PBE+U run on HfTiO4(110) surface (space group #12), 7.2-Å-thick slab finished: calculated band gap = 3.8 eV; vs measured: HfTiO4 (orthorhombic, Pbcn): optical gap 3.42 eV (nanostructure, nanocrystalline sputtered film, allowed indirect transition, optical transmission)
r2SCAN+rVV10 run on TiNbMo2 (space group #44) finished: calculated band gap = 0.0 eV
DFT (PBEsol) run on Al5GaN6(10-10) surface (space group #157), 9.4-Å-thick slab finished: calculated band gap = 2.8 eV
HSE06@PBE run on CsNiCl3-type CsCdBr3(10-10) surface, 20.5-Å-thick slab finished: calculated band gap = 4.1 eV; vs measured: bulk CsCdBr3 (P63/mmc): optical gap 4.1 eV (experimental value quoted from earlier work)
PBE+D3(BJ) run on Hf4Se3S5 (space group #8) finished: calculated band gap = 0.5 eV
r2SCAN meta-GGA run on NbP2 (space group C2/m), (100) surface, 7.7 Å film finished: calculated band gap = 0.0 eV
r2SCAN+rVV10 run on Ti3GeO8 (space group #3) finished: calculated band gap = 2.6 eV
PW91 run on Pb3Se2Te (space group #12) finished: calculated band gap = 0.5 eV
HSE06@PBE run on zinc-blende ZnSe (space group F-43m), (110) surface, 6.0 Å film finished: calculated band gap = 2.9 eV; vs measured: bulk ZnSe (cubic, F-43m): band gap 2.8 eV
revPBE run on CuAl(110) surface (space group #123), 10.3-Å-thick slab finished: calculated band gap = 0.0 eV; vs measured: bulk CuAl (body-centered orthorhombic): band gap 0 eV (metallic, no gap)
HSE06@PBE run on MgHgZnTe3(11-20) surface (space group #156), 9.0-Å-thick slab finished: calculated band gap = 2.2 eV
PBE+D3(BJ) run on MgI2, sheet finished: calculated band gap = 3.7 eV
SCAN run on AgCuCd (space group #74) finished: calculated band gap = 0.0 eV
HSE06 hybrid DFT run on HgZnSe2(11-20) surface (space group #156), 8.3-Å-thick slab finished: calculated band gap = 2.1 eV
DFT (PBEsol) run on LaIn3(111) surface (space group #221), 8.2-Å-thick slab finished: calculated band gap = 0.0 eV; vs measured: bulk LaIn3 (AuCu3 type, Pm-3m): band gap 0 eV (a metal, no gap)
HSE06 hybrid DFT run on CrI2Cl, isolated sheet finished: calculated band gap = 2.2 eV
HSE06@PBE run on Ge2SiN4(010) surface (space group #11), 4.6-Å-thick slab finished: calculated band gap = 1.6 eV
HSE06 hybrid DFT run on Cu2Bi2Al2S3Cl8 (space group #176), isolated sheet, N = 2 layers finished: calculated band gap = 2.3 eV
r2SCAN meta-GGA run on rhombohedral GeTe finished: calculated band gap = 0.6 eV; vs measured: optical gap 0.8 eV (crystalline, approximate absorption edge, probably Burstein-shifted above the true gap)
DFT-LDA run on chalcopyrite CuAlSe2 finished: calculated band gap = 0.7 eV; vs measured: band gap 2.67 eV (chalcopyrite)
DFT-LDA run on PbSnSTe (space group #160) finished: calculated band gap = 0.2 eV
HSE06@PBE run on CaZrO3 (space group P3m1) finished: calculated band gap = 5.5 eV
DFT (PBE) run on CrB-type HfNi(001) surface, 6.1-Å-thick slab finished: calculated band gap = 0.0 eV
LAK run on In5GaSe6, isolated sheet finished: calculated band gap = 2.4 eV